- (0 0 1)-oriented BiNaO2 surface (space group No. 15), 4.8-Å-thick slab: revPBE valence band maximum below the vacuum level 4.45 eV
- L10 NiPd (space group P4/mmm), (110) surface, 5.7 Å film: PET-OMat-S (machine-learned potential) surface energy 1.78 J/m^2
- ordered In0.5Ga0.5S (space group No. 156), free-standing 2D crystal, 3L: PBE+D3(BJ) theoretical bandgap 1.32 eV
- WSSe (space group No. 160): PBE+D3(BJ) electron effective mass m* 0.49 mₑ
- PtSeTe (space group No. 156): PBEsol a-axis lattice constant 3.915 Å, unit cell dimension c 4.934 Å
- (1 1 0)-oriented beta-mercury sulfide surface, 12.5-Å-thick slab: HSE03 theoretical bandgap 1.06 eV; vs lab value: HgS (F-43m): optical gap = 0.54 eV (film, absorption edge from transmission and reflection)
- CdS (cadmium sulfide) (space group No. 194), (10-10) surface, 9.9-Å-thick slab: PBEsol valence band maximum below the vacuum level 5.70 eV; vs lab value: CdS (phase not stated): ionisation energy = 7.26 eV (photothreshold)
- AlGa5As6 (space group No. 156), substitutional zinc impurity at the gallium site (site 2 of 5), 1/15 substitution: LDA (remark: doubtful: it includes the strain energy of another functional's geometry) ΔE_sub 0.65 eV
- Al2Ti5C3 MAX phase, substitutional hafnium impurity at the titanium site (site 1 of 3), 1/20 substitution: LDA a-axis lattice constant 3.036 Å, unit cell dimension c 47.92 Å, avg. dopant–NN distance (6 neighbors) 2.220 Å, change in cell volume per atom 1.221 %
- (10-11)-oriented Sn4As3 surface (space group No. 166), 3.6-Å-thick slab: PBE mean NN distance 2.697 Å, slab thickness d between the centres of the outermost atoms 2.513 Å, shortest interatomic distance 2.660 Å
- BVS4 (space group No. 82), substitutional germanium impurity at the vanadium site, 1/5 substitution: PBEsol theoretical largest E_g near the Fermi energy 0.629 eV, theoretical electronic gap between occupied and empty levels 0.000 eV
- Ge2ZrTiO8 (space group No. 10): PBEsol volume per atom 10.5 Å3/atom